## RuCuAl4 in P4/mmm
MACE-MPA-0 (machine-learned potential) results
mean atomic volume: 16.6 A^3/atom

## Pt5NiPd4 in P4/mmm, on the lattice of Pt5NiCu4
DFT-PBEsol results
⟨dNN⟩: 2.605 Å
average Pd-site bond length (12 nearest neighbors): 2.678 Å

## GdAgOS in P4/nmm, on the lattice of GdAgOSe
DFT-HSE06 results
mh* (harmonic average over directions): 0.653 mₑ
max. atomic spin moment ms: 6.942 Bohr magnetons

## KAc2OsSe6 in Fm-3m
DFT-PBEsol results
formation enthalpy: -0.75 eV per atom

## GaAl3P3As in Pm
GFN1-xTB (tight binding) results
mean atomic volume: 21.7 A^3/atom

## ZrTi2Pt2NiGe3 in P1, P1 order with 56% unlike pairs
DFT-PBEsol results
formation enthalpy: -0.86 eV per atom

## HfS2 in P-6m2
B3PW91 results
theoretical Eg (direct): 2.170 eV
median optical excitation energy: 6.836 eV

## In2HgTe2 in P2_1/m
PET-OMAD-S (machine-learned potential) results
formation enthalpy: -0.19 eV per atom

## gamma-trititanium pentaoxide, +3% shear strain between [010] and [100]
DFT-r2SCAN results
⟨dNN⟩: 1.945 Å
distance from oxygen to the closest atom in its first coordination shell: 1.881 Å
first-shell O bond distance (max.): 2.188 Å

## RbBrF2 in R-3m, on the lattice of CsBrF2
DFT-PBEsol results
second-order elastic constant C33: 12.59 GPa
second-order elastic constant C44: 0.92 GPa
Voigt-Reuss-Hill Poisson ratio ν_VRH: 0.332

## nickel disulphide in P6_3mc, -1.2% uniaxial strain along [11-20]
PBEsol+DMFT results
theoretical bandgap energy: 0.00 eV
experiment: unstrained NiS2 (cubic pyrite, Pa-3): band gap 0.3 eV (300 K, optical studies)

## tantalum monophosphide in P-62m
SCAN results
mean atomic volume: 17.6 A^3/atom